Simulation summary

- Ag2HgSnS2TeSe (P1): r²SCAN (remark: without LO-TO splitting) maximum zone-center phonon frequency (no LO-TO splitting) 323 cm-1
- Zr2SnGeO8 (Cmmm): r²SCAN (remark: without LO-TO splitting) maximum zone-center phonon frequency (no LO-TO splitting) 787 cm-1
- AuLaBa2O6 (Fm-3m, #225): PET-MAD-S 1.6+D3(BJ) (machine-learned potential) (remark: without LO-TO splitting) maximum zone-center phonon frequency (no LO-TO splitting) 659 cm-1
- sphalerite-type cadmium selenide, uniaxial [110] strain of +3%: optB86b-vdW (remark: without LO-TO splitting) maximum zone-center phonon frequency (no LO-TO splitting) 163 cm-1; vs observed: unstrained CdSe (zincblende, F-43m): zone-centre TO phonon 169 cm⁻¹ (300 K)
- Lu2LaNO2 (P-3m1, #164): PBEsol (remark: without LO-TO splitting) maximum zone-center phonon frequency (no LO-TO splitting) 525 cm-1
- Y3MgO (Pm-3m, #221): MACE-MPA-0 (machine-learned potential) (remark: without LO-TO splitting) maximum zone-center phonon frequency (no LO-TO splitting) 328 cm-1
- Zn2HgSe2Te (Cm), +1.5% shear strain between [100] and [010]: PBEsol (remark: without LO-TO splitting) maximum zone-center phonon frequency (no LO-TO splitting) 209 cm-1
- downeyite (selenium dioxide), (001)-plane biaxial strain: -1%: MACE-MPA-0+D3(BJ) (machine-learned potential) (remark: without LO-TO splitting) maximum zone-center phonon frequency (no LO-TO splitting) 856 cm-1
- delta-MoN (P63mc): MACE-MPA-0 (machine-learned potential) (remark: without LO-TO splitting) maximum zone-center phonon frequency (no LO-TO splitting) 657 cm-1
- CsCl-type iron monosilicide, biaxially strained by +2% in the (110) plane, cell otherwise fixed: HSE06 (remark: without LO-TO splitting) maximum zone-center phonon frequency (no LO-TO splitting) 316 cm-1; vs observed: unstrained FeSi (cubic, P213): highest zone-centre phonon 466 cm⁻¹ (single crystal, 20 K, infrared reflectivity with Kramers-Kronig analysis)
- CuCoW (Imm2, #44): HSE06 (remark: without LO-TO splitting) maximum zone-center phonon frequency (no LO-TO splitting) 272 cm-1
- SrCa2PbTeSe3 (Pm): PBEsol (remark: without LO-TO splitting) maximum zone-center phonon frequency (no LO-TO splitting) 220 cm-1
- TaC (Cmcm): HSE06 (remark: without LO-TO splitting) maximum zone-center phonon frequency (no LO-TO splitting) 626 cm-1
- CsCl-type cobalt monosilicide, [001]–[110] shear strain: +6.75%: PET-OMat-S (machine-learned potential) (remark: without LO-TO splitting) maximum zone-center phonon frequency (no LO-TO splitting) 339 cm-1; vs observed: unstrained CoSi (B20 cubic, P213): highest zone-centre phonon 423.4 cm⁻¹ (single crystal, 40 K, inelastic neutron scattering)
- Ag3SbO4 (P-43n, #218), uniaxial [110] strain of -1%: r²SCAN (remark: without LO-TO splitting) maximum zone-center phonon frequency (no LO-TO splitting) 677 cm-1
- GaHf2N (P6_3/mmc, #194): PET-OMAD-S (machine-learned potential) (remark: without LO-TO splitting) maximum zone-center phonon frequency (no LO-TO splitting) 535 cm-1
- VCr3CN (Imm2, #44): PBEsol (remark: without LO-TO splitting) maximum zone-center phonon frequency (no LO-TO splitting) 773 cm-1
- ordered HgS0.5Te0.5 (P-4m2, #115), (001)-plane biaxial strain: +1%: r²SCAN (remark: without LO-TO splitting) maximum zone-center phonon frequency (no LO-TO splitting) 204 cm-1
- InPb2O3F (P4/nmm, #129): PBEsol (remark: without LO-TO splitting) maximum zone-center phonon frequency (no LO-TO splitting) 635 cm-1
- GaCo2Ru (Fm-3m, #225): r²SCAN (remark: without LO-TO splitting) maximum zone-center phonon frequency (no LO-TO splitting) 242 cm-1
- MgSnSe2 (P6_3mc, #186): rVV10 (remark: without LO-TO splitting) maximum zone-center phonon frequency (no LO-TO splitting) 293 cm-1
- BeZn3O4 (I-42m), at 5 GPa: r²SCAN (remark: without LO-TO splitting) maximum zone-center phonon frequency (no LO-TO splitting) 710 cm-1
- RePd2 (Cmcm): HSE06 (remark: without LO-TO splitting) maximum zone-center phonon frequency (no LO-TO splitting) 249 cm-1
- Ga2MnCr3 (P4mm, #99): MACE-MPA-0 (machine-learned potential) (remark: without LO-TO splitting) maximum zone-center phonon frequency (no LO-TO splitting) 279 cm-1
- tungsten(VI) oxide (P-42_1m, #113): HISS (remark: without LO-TO splitting) maximum zone-center phonon frequency (no LO-TO splitting) 1117 cm-1
- bismuth(III) selenide (P2_1/m, #11), biaxially strained by -4.5% in the (100) plane, cell otherwise fixed: r²SCAN (remark: without LO-TO splitting) maximum zone-center phonon frequency (no LO-TO splitting) 191 cm-1; vs observed: unstrained Bi2Se3 (R-3m): highest zone-centre phonon 180 cm⁻¹ (bulk A1g(2) mode, cooled in He-flow cryostat, Raman scattering)
- Sc3La2P4As (Imm2, #44), (010)-plane biaxial strain: +2.4%: r²SCAN (remark: without LO-TO splitting) maximum zone-center phonon frequency (no LO-TO splitting) 319 cm-1
- VMoTe4 (P-6m2, #187): r2SCAN+rVV10 (remark: without LO-TO splitting) maximum zone-center phonon frequency (no LO-TO splitting) 305 cm-1
- Li3Fr2I2Br3 (C2/m, #12): PBEsol (remark: without LO-TO splitting) maximum zone-center phonon frequency (no LO-TO splitting) 339 cm-1
- Cl3F (Cmc21), at 2 GPa: HSE06+D3 (remark: without LO-TO splitting) maximum zone-center phonon frequency (no LO-TO splitting) 671 cm-1
- HfCd6O8 (Fm-3m, #225): MACE-MPA-0 (machine-learned potential) (remark: without LO-TO splitting) maximum zone-center phonon frequency (no LO-TO splitting) 570 cm-1
- rhombohedral nickel carbide, (10-10)-plane biaxial strain: +2%: r²SCAN (remark: without LO-TO splitting) maximum zone-center phonon frequency (no LO-TO splitting) 685 cm-1